DFT results

When tetragonal Ag2NbO6Ta [P4/mmm] (temperature: 300) is calculated with self-consistent phonons (a learned potential corrected by r²SCAN, on DFT's structure as the potential relaxed it when warm), the static frequency of the softest supercell mode at 300 K from SCPH with an r2SCAN-corrected MLIP is -46 cm^-1, the static frequency of the softest cell-doubling mode at 300 K (SCPH, r2SCAN-corrected potential) is -46 cm^-1, the static frequency of the lowest Γ-point optical phonon at 300 K from SCPH with an r2SCAN-corrected potential is 41 cm^-1, the static frequency of the softest zone-centre optic mode, when that mode is polar, from SCPH at 300 K using an r²SCAN-corrected interatomic potential is 41 cm^-1, the anharmonicity measure σ including zero-point motion at 300 K from SCPH with an r2SCAN-corrected potential is 0.47 and the volume at 300 K from SCPH with an r2SCAN-corrected machine-learned potential is 12.40 A^3/atom.
We ran self-consistent phonons (a learned potential corrected by r²SCAN, on DFT's structure as the potential relaxed it when warm) on cubic As6Rh7Y4 [Im-3m] (temperature: 300) and found that its static frequency of the softest supercell mode at 300 K from SCPH with an r2SCAN-corrected MLIP is 52 cm^-1, its static frequency of the softest cell-doubling mode at 300 K (SCPH, r2SCAN-corrected potential) is 53 cm^-1, its static frequency of the lowest Γ-point optical phonon at 300 K from SCPH with an r2SCAN-corrected potential is 67 cm^-1, its anharmonicity measure σ including zero-point motion at 300 K from SCPH with an r2SCAN-corrected potential is 0.20, its volume at 300 K from SCPH with an r2SCAN-corrected machine-learned potential is 17.38 A^3/atom and its vibrational contribution to the free energy at 300 K by SCPH with an interatomic potential corrected to the r2SCAN level is -25.3 meV atom⁻¹.
When rhombohedral F6HgSn [R-3] (temperature: 300) is calculated with self-consistent phonons (a learned potential corrected by r²SCAN+rVV10, on DFT's structure as the potential relaxed it when warm), the static frequency of the softest supercell mode at 300 K from SCPH with an r2SCAN-corrected MLIP is 19 cm^-1, the static frequency of the softest cell-doubling mode at 300 K (SCPH, r2SCAN-corrected potential) is 23 cm^-1, the static frequency of the lowest Γ-point optical phonon at 300 K from SCPH with an r2SCAN-corrected potential is 83 cm^-1, the static frequency of the softest zone-centre optic mode, when that mode is polar, from SCPH at 300 K using an r²SCAN-corrected interatomic potential is 83 cm^-1, the anharmonicity measure σ including zero-point motion at 300 K from SCPH with an r2SCAN-corrected potential is 0.30 and the volume at 300 K from SCPH with an r2SCAN-corrected machine-learned potential is 14.74 A^3/atom.
We ran self-consistent phonons (a learned potential corrected by r²SCAN, on DFT's structure as the potential relaxed it when warm) on Ni7B3 [P63mc] (temperature: 300) and found that its static frequency of the softest supercell mode at 300 K from SCPH with an r2SCAN-corrected MLIP is 56 cm^-1, its static frequency of the softest cell-doubling mode at 300 K (SCPH, r2SCAN-corrected potential) is 61 cm^-1, its static frequency of the lowest Γ-point optical phonon at 300 K from SCPH with an r2SCAN-corrected potential is 56 cm^-1, its anharmonicity measure σ including zero-point motion at 300 K from SCPH with an r2SCAN-corrected potential is 0.24, its volume at 300 K from SCPH with an r2SCAN-corrected machine-learned potential is 9.04 A^3/atom and its vibrational contribution to the free energy at 300 K by SCPH with an interatomic potential corrected to the r2SCAN level is 23.6 meV atom⁻¹.
When cubic Ag3O4P [P-43n] (temperature: 300) is calculated with self-consistent phonons (a learned potential corrected by r²SCAN, on DFT's structure as the potential relaxed it when warm), the static frequency of the softest supercell mode at 300 K from SCPH with an r2SCAN-corrected MLIP is -15 cm^-1, the static frequency of the softest cell-doubling mode at 300 K (SCPH, r2SCAN-corrected potential) is 7 cm^-1, the static frequency of the lowest Γ-point optical phonon at 300 K from SCPH with an r2SCAN-corrected potential is -15 cm^-1, the static frequency of the softest zone-centre optic mode, when that mode is polar, from SCPH at 300 K using an r²SCAN-corrected interatomic potential is -15 cm^-1, the anharmonicity measure σ including zero-point motion at 300 K from SCPH with an r2SCAN-corrected potential is 0.27 and the volume at 300 K from SCPH with an r2SCAN-corrected machine-learned potential is 13.81 A^3/atom. When it is measured, the volume is 13.68 Å³/atom (diffraction).